{"compound": "diarsenic triselenide", "space_group": "P2_1/c", "system": "isolated sheet, layer count 2", "method": "HSE06@PBE", "computed E_g (direct) [eV]": 2.013, "measured": "bulk As2Se3 (phase not stated): smallest direct gap 2.2 eV (single crystal, optical absorption and photoconduction)"}
{"compound": "ordered In0.5Al0.25Ga0.25P (010)", "space_group": "Cm", "system": "6.1 Å thick film", "method": "DFT-r2SCAN", "computed E_g (direct) [eV]": 0.939}
{"compound": "AlN", "space_group": "F-43m", "system": "(110) surface, 15.5 Å film", "method": "BLYP", "computed E_g (direct) [eV]": 3.147, "measured": "AlN (F-43m): smallest direct gap 5.93 eV (film, spectroscopic ellipsometry)"}
{"compound": "β-zirconium chloronitride", "system": "isolated sheet, layer count 2", "method": "HSEsol", "computed E_g (direct) [eV]": 3.209, "measured": "bulk ZrNCl (R-3m): smallest direct gap 3.4 eV (at an unstated temperature, by optical absorption)"}
{"compound": "tetragonal silicon(IV) sulfide", "space_group": "I-42d", "method": "DFT-HSE06", "computed E_g (direct) [eV]": 4.440}
{"compound": "9R-ZnS", "space_group": "R3m", "system": "(11-20) surface, 5.6 Å film", "method": "HSE06+D3(BJ)", "computed E_g (direct) [eV]": 4.019, "measured": "bulk ZnS (zincblende, F-43m): band gap 3.7 eV (300 K)"}
{"compound": "ordered WS1.5Te0.5", "space_group": "Pmn2_1", "method": "HSE06@PBE", "computed E_g (direct) [eV]": 1.620}
{"compound": "gallium monosulfide", "space_group": "R-3m", "system": "isolated sheet, layer count 2", "method": "PBE+D3(BJ)", "computed E_g (direct) [eV]": 2.022, "measured": "GaS (3-layer polytype, R-3m): band gap 2.55 eV (film, room-temperature photoluminescence)"}
{"compound": "antifluorite Li2S", "space_group": "Fm-3m", "method": "HSE03", "computed E_g (direct) [eV]": 5.043}
{"compound": "hafnium chloronitride", "space_group": "Pmmn", "system": "isolated sheet, 1L nanosheet", "method": "PBE0@PBE", "computed E_g (direct) [eV]": 4.042, "measured": "bulk HfNCl (R-3m): smallest direct gap 4.0 eV (powder, optical spectroscopy)"}
{"compound": "mercury(II) telluride (110)", "space_group": "F-43m", "system": "11.5 Å thick film", "method": "DFT-HSE06", "computed E_g (direct) [eV]": 1.007, "measured": "bulk HgTe (F-43m): band gap 0.0 eV (300 K)"}
{"compound": "InGa2PAs2", "space_group": "P3m1", "system": "(11-20) surface, 4.0 Å film", "method": "DFT-HSE06", "computed E_g (direct) [eV]": 2.546}
{"compound": "CdHgBeTe3", "space_group": "P3m1", "system": "(11-20) surface, 6.7 Å film", "method": "HSE06@PBE", "computed E_g (direct) [eV]": 1.975}
{"compound": "cubic indium monoarsenide (110)", "space_group": "F-43m", "system": "8.6 Å thick film", "method": "DFT-HSE06", "computed E_g (direct) [eV]": 1.526, "measured": "bulk InAs (F-43m): band gap 0.35 eV (300 K)"}
{"compound": "bismuth selenide chloride (010)", "space_group": "Pnma", "system": "4.2 Å thick film", "method": "PBEsol+D3(BJ)", "computed E_g (direct) [eV]": 2.351}
{"compound": "As3GaIn2 (100)", "space_group": "I-4m2", "system": "6.3 Å thick film", "method": "DFT (LDA)", "computed E_g (direct) [eV]": 0.674}
{"compound": "Ge5Si (11-20)", "space_group": "P3m1", "system": "d_slab = 6.1 Å, hydrogen termination", "method": "DFT (LDA)", "computed E_g (direct) [eV]": 1.604}
{"compound": "MoS6W2", "space_group": "Cm", "system": "isolated sheet, 1L nanosheet", "method": "HSE06@PBE", "computed E_g (direct) [eV]": 2.450}
{"compound": "PtS4Sn", "space_group": "P2/m", "method": "DFT-PBE", "computed E_g (direct) [eV]": 1.093}
{"compound": "brookite (titanium(IV) oxide)", "system": "(010) facet, 13.8 Å thick film", "method": "AM05", "computed E_g (direct) [eV]": 2.320, "measured": "bulk TiO2 (brookite, Pbca): band gap 3.1 eV"}
{"compound": "ordered Mg0.4Zn0.6S", "space_group": "R3m", "method": "HSEsol", "computed E_g (direct) [eV]": 3.477}
{"compound": "InSbSeTe2", "space_group": "R3m", "system": "isolated sheet, layer count 2", "method": "revPBE+D3", "computed E_g (direct) [eV]": 0.426}
{"compound": "ordered W0.5Mo0.5SSe", "space_group": "Cm", "system": "isolated sheet, layer count 2", "method": "r2SCAN+D3(BJ)", "computed E_g (direct) [eV]": 1.135, "measured": "W0.5Mo0.5SSe (alloy, P63/mmc): optical gap 1.74 eV (nanostructure, UV-Vis absorbance)"}
{"compound": "3R-MoSSe", "space_group": "R3m", "system": "isolated sheet, layer count 3", "method": "PBE+D3(BJ)", "computed E_g (direct) [eV]": 0.298}
{"compound": "trirutile magnesium ditantalate (001)", "system": "4.6 Å thick film", "method": "HSE06@PBE", "computed E_g (direct) [eV]": 3.637, "measured": "bulk MgTa2O6 (P42/mnm): band gap 4.28 eV (absorption edge in optical transmission)"}
{"compound": "SrCaTi2O6", "space_group": "I-42m", "method": "PBE0", "computed E_g (direct) [eV]": 4.377}
{"compound": "Cd3S2Te", "space_group": "P-3m1", "system": "(11-20) surface, 8.0 Å film", "method": "DFT-r2SCAN", "computed E_g (direct) [eV]": 0.674}
{"compound": "AlB2N3", "space_group": "Imm2", "method": "LAK", "computed E_g (direct) [eV]": 4.280}
{"compound": "HfTiO4", "system": "(100) film, about 8 Å thick, with S for the outermost O", "method": "DFT-PBEsol", "computed E_g (direct) [eV]": 2.861}
{"compound": "BaSnS2", "system": "(010) film, about 12 Å thick, with Pb for the outermost Ba", "method": "HSE06@PBE", "computed E_g (direct) [eV]": 2.458}
{"compound": "Cs2SnBrCl5", "space_group": "I4mm", "method": "DFT-HSE06", "computed E_g (direct) [eV]": 3.489}
{"compound": "Al2GeO7Si (010)", "space_group": "Cm", "system": "3.9 Å thick film", "method": "HSE06@PBE", "computed E_g (direct) [eV]": 2.952}